DFT results

PET-OMat-S (machine-learned potential) predicts that PdSi2 (space group No. 194) (remark: without LO-TO splitting) has a maximum zone-center phonon frequency (no LO-TO splitting) of 230 cm^-1.

revPBE predicts that ScBi2FeO6 (space group No. 146) (ε_biax = +3% in the (0001) plane) has a hole effective mass mh* harmonically averaged over directions of 3.372 m₀ and a largest local magnetic moment (spin contribution) of 3.906 μB.

PBE+D3(BJ) predicts that K3SI (space group No. 146) has an E_f of -1.33 eV/atom.

PBE+D3(BJ) predicts that WMoSe4 (space group No. 164) (-0.5% strain applied along the [11-20] axis) has an a-axis lattice constant of 3.278 Å, a unit-cell parameter c of 25.54 Å, a mass density of 8.352 g cm⁻³, a ⟨dNN⟩ of 2.529 Å, a shortest W–X distance (X in the first shell) of 2.533 Å and a longest W bond length in the first coordination shell of 2.537 Å.

LAK predicts that Zn5S4Se (space group No. 119) (remark: doubtful: the cell isn't fully relaxed) has a hole effective mass mh* harmonically averaged over directions of 0.475 m₀.

PBE0 predicts that tetragonal perovskite PbTiO3 (-1.5% strain applied along the [001] axis) has a theoretical min. direct gap of 4.642 eV.

Measurements on HfSiO4 (amorphous) find a band gap of 6.0 eV. GGA-PBEsol gives HfSiO4 (space group No. 115) a theoretical Eg of 2.08 eV.

DFT-LDA gives a freestanding sheet of BiSbSe2Te (biaxially strained in plane by +1.5%) a strain energy per atom of 3.340 meV per atom and a mean in-plane stress (σxx + σyy)/2 (negative in compression) of 1.209 N/m.

When unstrained SiC (P3m1) is measured, the volume is 10.35 Å³/atom (diffraction). PET-MAD-S 1.6 (machine-learned potential) predicts that 14H-SiC (space group P3m1) (-3.6% biaxial strain in the (0001) plane) has a cell volume per atom of 9.7 Å3/atom.

MACE-MPA-0 (machine-learned potential) gives Na2LaNdO4 (space group No. 119) (remark: without LO-TO splitting) a maximum zone-center phonon frequency (no LO-TO splitting) of 360 cm^-1.

MACE-MPA-0 (machine-learned potential) predicts that NiPd (space group R-3m) has a cell volume per atom of 13.4 Å3/atom.

PET-MAD-S 1.6 (machine-learned potential) predicts that ScTaC2 (space group No. 194) has an elastic constant C44 of 104.6 GPa.